Calculated properties

At the MACE-MPA-0 (machine-learned potential) level, the Mo_Al^× defect (next to 9 Al and 3 Nb) in NbMoAl10 [R-3] (48-atom cell, chemical potentials of the pure elements) shows an energy of formation of 0.24 eV.
At the HSE06@PBE level, the V_Al^× defect (site 1 of 2) in gamma-AlH3 (supercell of 48 atoms) shows a calculated width of the largest electronic gap close to EF of 2.623 eV, a calculated HOMO-LUMO gap of 0.746 eV, a net spin magnetization integrated over the cell of 0.999 μ_B and a largest atomic spin magnetic moment of 0.113 μ_B. Experimentally, undoped AlH3 (R-3c) has an optical gap of 3.72 eV (powder, UV-vis diffuse reflectance absorption edge).
According to MACE-MPA-0 (machine-learned potential), ScGa2AlO6 [R3] has a GH of 85.08 GPa, an aggregate Young's modulus Y (VRH) of 222.3 GPa, an elastic stiffness coefficient c11 of 336.0 GPa, an elastic stiffness coefficient c12 of 155.5 GPa, an elastic stiffness coefficient c13 of 113.0 GPa and an elastic stiffness coefficient c33 of 296.0 GPa.
At the MS2 level, Pb4SnSeTe2S2 [Imm2] (remark: doubtful: it includes the strain energy of another functional's geometry) shows a formation energy of -0.39 eV/atom.